Computed values

HSE06 predicts that Ba2OTe in P4/nmm has a volume of 32.1 Å³ per atom. In the lab, it shows a volume of 31.49 Å³/atom (200 K, diffraction).
SevenNet-l3i5 (machine-learned potential) gives Co2In3MnS8 in R-3m (remark: without LO-TO splitting) a highest-frequency Γ mode without LO–TO splitting of 293 1/cm.
optB88-vdW predicts that PdTe in Fm-3m (+1% biaxial strain in the (001) plane) (remark: without LO-TO splitting) has a highest-frequency Γ mode without LO–TO splitting of 139 1/cm.
r²SCAN gives VAu3 in P63/mmc (remark: not the ground state) a volume of 17.1 Å³ per atom.